Calculated properties

[DFT-PBEsol] Fe2Co2Ni [I4mm]: magnetic moment = 1.83 μ_B/atom
[PET-MAD-S 1.6 (machine-learned potential)] ordered Ga0.5Al0.5P [P3m1] (remark: without LO-TO splitting): ω_max(Γ) = 434 cm-1
[DFT-PBE] V3Ge [Pm-3m]: average DOS within approximately ±0.2 eV of the Fermi level = 1.165 states/eV per atom
[PET-OMat-S+D3(BJ) (machine-learned potential)] HfSi5N8 [I-4] (remark: without LO-TO splitting): ω_max(Γ) = 958 cm-1
[r2SCAN+rVV10] GeHfO4 [P-3m1], P3m1 site ordering, fraction of unlike pairs = 25%: theoretical VBM–CBM gap = 3.68 eV
[DFT-PBE] γ-MoC [P-6m2], +1% uniaxial strain along [0001], other dimensions held: mean nearest-neighbour distance = 2.208 Å, shortest center-to-vertex distance in the C coordination polyhedron = 2.208 Å, maximum distance from C to its first-shell neighbors = 2.208 Å
[PBE+U] LiNi6O6F [I4/mmm]: maximum local spin moment = 1.750 μ_B
[optB88-vdW] PtS2 [P-3m1]: C33 = 32.05 GPa, C44 = 29.91 GPa
[rigid-ion Morse (force field)] rock-salt ZnO [Fm-3m]: G_Hill = 114.2 GPa, Hill-averaged Young's modulus = 285.6 GPa, C11 = 326.3 GPa, C12 = 123.5 GPa, C44 = 123.6 GPa, ν (Hill average) = 0.251; vs measured: ZnO (P63mc): Young's modulus 116 GPa (ceramic, 298 K, 1.8% porosity), Poisson's ratio 0.345 (isotropic average of measured elastic constants); ZnO (wurtzite, P63mc): shear modulus 46 GPa (single crystal, average computed from measured stiffnesses)
[DFT (LDA)] SnGe2N4 [Imma], biaxial ε∥ = +1.5%, (001) plane: theoretical VBM–CBM gap = 0.36 eV
[PET-OMat-S+D3(BJ) (machine-learned potential)] MoSeTe [P-6m2], biaxial ε∥ = +2%, (0001) plane: average volume per atom = 22.5 Å3/atom
[DFT-PBEsol] KLaZr2O6 [P4/mmm], with the lattice vectors of KLaTi2O6: softest optical mode frequency at q = 0 (negative if unstable) = -178.3 cm-1, average ε∞ = 4.789, static refractive index n(0) averaged over directions = 2.188, linear birefringence (e-ray index minus o-ray index) = -0.055
[DFT-PBEsol] Sr2HfZrO6 [P4/mmm], at 6 GPa: a = 5.760 Å, cell parameter along the c axis = 4.073 Å, ρ_calc = 6.648 g cm⁻³, mean nearest-neighbour distance = 2.202 Å, mean distance between the zirconium site and the 6 closest atoms = 2.040 Å
[DFT-PBE] GeSi2O6 [C222], +1% axial strain in the [001] direction: average volume per atom = 14.9 Å3/atom
[DFT-PBE] KLaHf2O6 [Amm2]: theoretical VBM–CBM gap = 3.55 eV
[DFT-r2SCAN] TaWN2 [P3m1]: a = 3.053 Å, cell parameter along the c axis = 6.172 Å, ρ_calc = 13.09 g cm⁻³, mean nearest-neighbour distance = 1.969 Å, shortest center-to-vertex distance in the Ta coordination polyhedron = 1.977 Å, maximum distance from Ta to its first-shell neighbors = 2.073 Å
[DFT-r2SCAN] ordered Hf0.8Ti0.2Se2, sheet, in-plane εxx = εyy = +2%: EA = 5.38 eV
[DFT-PBE] K2CdSiSe4 [I-4]: softest optical mode frequency at q = 0 (negative if unstable) = 35.87 cm-1, average ε∞ = 4.996, static refractive index n(0) averaged over directions = 2.235, linear birefringence (e-ray index minus o-ray index) = -0.095
[DFT-PBEsol] ordered AlP0.2As0.8 [R3m], biaxial ε∥ = -1%, (0001) plane: hole effective mass (harmonic mean over directions) = 0.273 m_e, strain-induced change in total energy = 2.398 meV per atom, average of the two in-plane principal stresses (tension taken as positive) = -1.687 GPa
[RPBE] Zr2CSn MAX phase: average DOS within approximately ±0.2 eV of the Fermi level = 0.399 states/eV per atom
[WC] LuSc2N3 [Immm], +1.6% axial strain in the [001] direction: strain-induced change in total energy = 3.561 meV per atom, σ (uniaxial, tension positive) = 5.887 GPa
[DFT-r2SCAN] CuAgN2O4 [Cm] (remark: doubtful): hole effective mass (harmonic mean over directions) = 7.274 m_e
[SevenNet-0 (machine-learned potential)] CoPt2Ni2Si4 [P3m1], -0.5% axial strain in the [0001] direction: strain-induced change in total energy = 0.159 meV per atom, σ (uniaxial, tension positive) = -0.790 GPa
[PBE0@PBE] PtTe2, sheet, +2.25% uniaxial strain along the shortest lattice vector: theoretical direct gap Eg,dir = 1.788 eV